Q: What does SevenNet-l3i5 (machine-learned potential) give for Ba₃GaO₄F (I4/mcm, #140)?
A: The C44 is 38.99 GPa, the ν_VRH is 0.296, the aggregate compressional wave velocity V_P is 4.533 km s⁻¹, the polycrystalline transverse sound velocity is 2.439 km s⁻¹ and the θ_D from elastic constants is 310.6 K.

Task: estimate the MACE-MPA-0 (machine-learned potential) result for NdNi4Ag (F-43m).
Answer: atomic volume 14.9 Å^3/atom

Q: What does optB88-vdW give for Zn₅AgSi (P4/mmm, #123)?
A: The formation energy per atom is 0.08 eV per atom.

Task: estimate the LDA result for Mo4Sn3PbO16 (R3) (remark: doubtful: it includes the strain energy of another functional's geometry).
Answer: formation energy per atom -1.84 eV per atom

Task: estimate the HISS result for Ta₃W₅ (Im3̄m, #229).
Answer: near-Fermi-level density of states (DOS, window half-width ≈ 0.2 eV) 0.523 states/eV per atom

Q: What does SCAN+rVV10 give for Ta₃Nb (Fm3̄m, #225)?
A: The atomic volume is 17.5 Å^3/atom.

Task: estimate the LDA result for MgHfAgZn (F4̄3m, #216).
Answer: C44 72.52 GPa, ν_VRH 0.317, aggregate compressional wave velocity V_P 4.360 km s⁻¹, polycrystalline transverse sound velocity 2.257 km s⁻¹ and θ_D from elastic constants 292.9 K

Task: estimate the PBEsol result for Pb₄S₃Se (R3m, #160).
Answer: lowest optical-branch frequency at the BZ center (negative for an imaginary mode) 35.29 1/cm, average ε_∞ 10.73 and directionally averaged long-wavelength refractive index 3.275

Q: What does TPSS give for SrFe₂O₆ (P3̄1m, #162) (remark: not the ground state; doubtful: it includes the strain energy of another functional's geometry)?
A: The formation energy per atom is -1.55 eV per atom.

Task: estimate the r2SCAN result for MgMnCo₂ (P4/mmm, #123).
Answer: lowest optical-branch frequency at the BZ center (negative for an imaginary mode) 190.3 1/cm

Q: What does PET-OMat-S (machine-learned potential) give for AgInSiTe₄ (I4̄, #82)?
A: The lowest optical-branch frequency at the BZ center (negative for an imaginary mode) is 35.16 1/cm, the average κ_L at room temperature is 1.530 W m-1 K-1, the lattice thermal conductivity perpendicular to the c axis at room temperature is 1.565 W m-1 K-1, the c-axis lattice thermal conductivity at room temperature is 1.461 W m-1 K-1 and the orientation-averaged phonon thermal conductivity at room temperature for isotopically pure material is 1.549 W m-1 K-1.

Task: estimate the r²SCAN+D3(BJ) result for AuGaSeS (C2, #5).
Answer: ε(0) 9.5

Q: What does PET-OMat-S (machine-learned potential) give for ScInN2 (C2/m) (-1.2% uniaxial strain along [001])?
A: The strain-induced change in total energy is 1.410 meV per atom and the applied uniaxial stress (σ > 0 for tension) is -3.079 GPa.

Q: What does PET-OMAD-S (machine-learned potential) give for InLaAg₂ (Fm3̄m, #225)?
A: The lowest optical-branch frequency at the BZ center (negative for an imaginary mode) is 72.04 1/cm.

Q: What does PBEsol give for NaLiZnO₂ (P3m1, #156) (remark: without LO-TO splitting)?
A: The top zone-centre optical mode is 536 1/cm.

Task: estimate the rVV10 result for Sr₂Fe₂OSe₂F₂ (I4/mmm, #139).
Answer: near-Fermi-level density of states (DOS, window half-width ≈ 0.2 eV) 0.458 states/eV per atom, degree of spin polarisation around E_F -17.53 % and highest spin magnetic moment among all atomic sites 3.275 μB

Task: estimate the PET-OMat-S (machine-learned potential) result for MoSi2-type Ti₂Pd (I4/mmm, #139) (-3% biaxial strain parallel to (100)).
Answer: strain-induced change in total energy 14.40 meV per atom and mean in-plane stress (negative in compression) -4.653 GPa

Q: What does r2SCAN give for Y₄Zr₃TaAs₄ (C2/m, #12)?
A: The near-Fermi-level density of states (DOS, window half-width ≈ 0.4 eV) is 0.758 states/eV per atom, the highest zone-center phonon frequency of the computed cell is 251.3 1/cm and the mixing enthalpy with respect to I4/mmm YZrAs and I4/mmm YTaAs is 12.36 meV per atom.

Q: What does r2SCAN give for cesium calcium chloride (P4/mbm, #127) (remark: doubtful)?
A: The atomic volume is 31.7 Å^3/atom.

Q: What does HSE06 give for IrPdO₂ (R3̄m, #166)?
A: The lowest optical-branch frequency at the BZ center (negative for an imaginary mode) is 143.3 1/cm.

Task: estimate the PBEsol result for CuYCl₄ (I4̄, #82) (remark: doubtful: it relaxed to a cell whose proportions differ from the given one's by over 8%).
Answer: lowest optical-branch frequency at the BZ center (negative for an imaginary mode) 50.32 1/cm, average ε_∞ 3.394 and directionally averaged long-wavelength refractive index 1.842

Q: What does HSE06 give for Ti₂Nb₂N₃ (I4/mmm, #139)?
A: The C33 is 567.5 GPa, the C44 is 143.1 GPa, the ν_VRH is 0.256, the aggregate compressional wave velocity V_P is 8.557 km s⁻¹, the polycrystalline transverse sound velocity is 4.899 km s⁻¹ and the θ_D from elastic constants is 725.4 K.

Task: estimate the rSCAN result for ZnRh₃ (P6̄m2, #187) (remark: doubtful: it includes the strain energy of another functional's geometry).
Answer: formation energy per atom -0.11 eV per atom

Task: estimate the HSE06 result for CaMgPt₂Al (I4̄m2, #119).
Answer: near-Fermi-level density of states (DOS, window half-width ≈ 0.2 eV) 0.328 states/eV per atom

Q: What does HSE06 give for Ba₂ZnIn (Fm3̄m, #225) (remark: without LO-TO splitting)?
A: The top zone-centre optical mode is 93 1/cm.

Task: estimate the PBEsol result for Nb₂CoPd₃ (C2, #5).
Answer: calculated band gap 0.00 eV

Task: estimate the AM05 result for CaLa₂Ir (R3m, #160) (external pressure of 4 GPa).
Answer: atomic volume 31.5 Å^3/atom

Task: estimate the SCAN result for Pd3Al (I4/mmm).
Answer: near-Fermi-level density of states (DOS, window half-width ≈ 0.2 eV) 0.450 states/eV per atom and average Fermi velocity 5.501 10⁵ m/s

Task: estimate the PET-OMAD-S (machine-learned potential) result for Pd₃Si₂ (P3̄m1, #164).
Answer: lowest optical-branch frequency at the BZ center (negative for an imaginary mode) 94.47 1/cm

Q: What does B3LYP give for Sr₃HgF₈ (Pm3̄m, #221)?
A: The calculated band gap is 5.37 eV.

Q: What does PBEsol give for Sr₄BaS₅ (I4/mmm, #139)?
A: The birefringence Δn (n_e − n_o) is -0.002.

In experiments on KNbO3 (P4mm), the volume is 12.98 Å³/atom (diffraction).
Task: estimate the r2SCAN result for potassium niobate (R3̄, #148).
Answer: atomic volume 15.2 Å^3/atom